First-principles data

At the PET-MAD-S 1.6 (machine-learned potential) level, GaAl2BAs4 (P3m1) shows a frequency of the lowest Γ-point optical mode (negative values denote imaginary frequencies) of 62.19 cm-1.
At the r2SCAN+SOC level, Sn7Si3 (Imm2) (-1% biaxial strain in the (001) plane) shows a calculated Eg of 0.0 eV.
At the TPSS level, Lu2BiAlO6 (I4/m) shows an electron effective mass of 0.49 m0.
According to DFT-PBEsol, AuC6 (P6/mmm) (at 12 gigapascals) has a volumetric strain of -16.50 %.
At the DFT-PBEsol level, InNaO (P4/mmm) shows a density of states within about 0.4 eV of the Fermi energy of 0.231 states/eV per atom.
According to PET-OMAD-S (machine-learned potential), InAlSb2 (P3m1) has an arithmetic mean of the Voigt and Reuss shear moduli of 22.09 GPa, an E_Hill of 57.14 GPa, a c11 of 75.37 GPa, a c12 of 33.24 GPa, a c13 of 26.91 GPa and a c33 of 90.24 GPa.
According to DFT-PBE, disilicon dinitride oxide (Cmc21) has an enthalpy of formation of -1.5 eV/atom. Experimentally, it has a formation enthalpy of -925 kJ/mol, or -1.917 eV/atom (sinoite, 298.15 K).
At the DFT-PBE level, BaPbTi2O6 (Pmm2) (remark: doubtful) shows an orientationally averaged effective hole mass (harmonic average) of 0.911 m0.
According to MACE-MPA-0 (machine-learned potential), CaMn2PAs (I4mm) (remark: doubtful: it relaxed to a cell whose proportions differ from the given one's by over 8%) has a frequency of the lowest Γ-point optical mode (negative values denote imaginary frequencies) of 143.2 cm-1.
According to PBE0@PBE, In3AlSb4 (Pmm2) has a calculated lowest direct bandgap of 1.318 eV.
At the DFT-PBEsol level, cubic aluminium phosphide (+1% biaxial strain parallel to (110), zero out-of-plane strain) shows a static dielectric constant κ of 11. As measured, unstrained AlP (F-43m) has a static permittivity of 9.8 (compilation).
According to DFT-r2SCAN, HfZr2Ti3N6 (Cm) (ε_biax = +1.5% in the (001) plane) has a distance from nitrogen to the furthest atom in its first coordination sphere of 2.306 angstrom and a strain component in the direction normal to (001) of -0.804 %.
At the PET-MAD-S 1.6 (machine-learned potential) level, β-LiPb shows an energy per atom referenced to the P-6m2 atomic arrangement of -59.57 meV per atom.
According to DFT-PBEsol, BaZnAsF (P4/nmm) (-1.6% uniaxial strain along [100]) has a mean atomic volume of 21 Å³ per atom.
At the MACE-MPA-0+D3(BJ) (machine-learned potential) level, ZnGe3O7 (C2) shows a mean atomic volume of 11 Å³ per atom.
According to DFT-r2SCAN, a free-standing 2D crystal of In4TeSeS2 (uniaxial strain εyy = +1%, y in-plane and ⊥ shortest lattice vector) has a unit-cell edge length a of 4.029 angstrom, a unit cell dimension b of 7.023 angstrom, an average nearest-neighbor distance of 2.593 angstrom, a z_max − z_min of the atomic positions of 5.577 angstrom, a shortest Te–neighbor distance in the first coordination shell of 2.812 angstrom and a distance from tellurium to the furthest atom in its first coordination sphere of 2.828 angstrom.
At the PET-OMat-S (machine-learned potential) level, In4Se3S (Pm-3m) shows a frequency of the lowest Γ-point optical mode (negative values denote imaginary frequencies) of 11.10 cm-1.
According to DFT-PBE, ScSi2NbO8 (I-4m2) (ε_biax = +3.6% in the (001) plane) has an orientationally averaged effective hole mass (harmonic average) of 2.253 m0, a strain energy Es of 25.79 meV per atom and a half-trace of the in-plane stress tensor (compression negative) of 10.03 GPa.
At the SevenNet-0 (machine-learned potential) level, Na2Hf3Cl8 (R-3m) (remark: without LO-TO splitting) shows a highest Γ-point phonon frequency of 268 cm-1.
At the DFT-PBE level, KSn3P3 (Pnma) (-2.4% [010] uniaxial strain) shows a mean atomic volume of 29 Å³ per atom.
According to DFT-PBE, a free-standing 2D crystal of platinum(IV) sulfide has an average in-plane Young's modulus Y2D of 79.87 N/m.
At the rSCAN level, MnAu (C2/m) (-1.5% biaxial strain parallel to (100), zero out-of-plane strain) shows a density of states within about 0.4 eV of the Fermi energy of 0.493 states/eV per atom and a largest on-site spin moment of 3.938 Bohr magnetons. Experiment gives unstrained MnAu (distorted CsCl type, P4/mmm) an ordered moment of 3.5 μB (for Mn).
According to MACE-MPA-0 (machine-learned potential), RhIrAl2 (P4/mmm) (remark: without LO-TO splitting) has a highest Γ-point phonon frequency of 387 cm-1.
At the DFT-r2SCAN level, ZrSn3O8 (P2) shows a mean atomic volume of 12 Å³ per atom.
At the MACE-MPA-0 (machine-learned potential) level, Zn7S4Se3 (R3m) (ε_biax = -2.4% in the (0001) plane) shows a strain energy Es of 10.91 meV per atom and a half-trace of the in-plane stress tensor (compression negative) of -3.481 GPa.
At the HSE06@PBE level, lithium disilicate (Ccc2) (ε_biax = +2% in the (001) plane) shows a calculated Eg of 7.0 eV.
At the LAK level, Ba2CoMoO6 (Fm-3m) shows a density of states within about 0.2 eV of the Fermi energy of 0.487 states/eV per atom, a spin polarization ratio near the Fermi energy of -100 % and a largest on-site spin moment of 2.750 Bohr magnetons. As measured, it has an ordered moment of 2 μB (for Co, 4 K, neutron diffraction).
According to PBE+D3, SnSi5C6 (P3m1) (ε_biax = +2.4% in the (0001) plane) has an orientationally averaged effective hole mass (harmonic average) of 0.635 m0.
At the DFT-PBEsol level, TlInSSe (R3m) (remark: without LO-TO splitting) shows a highest Γ-point phonon frequency of 225 cm-1.
At the DFT-PBE level, Ag3Cu3Al2 (Pm) shows a density of states within about 0.2 eV of the Fermi energy of 0.267 states/eV per atom.
According to rSCAN, ScBiMn2O6 (R3) (+3.6% uniaxial strain along [0001]) has a calculated Eg of 0.2 eV.
According to DFT-r2SCAN, Ni3CoAl6 (P3m1) has a density of states within about 0.2 eV of the Fermi energy of 0.368 states/eV per atom.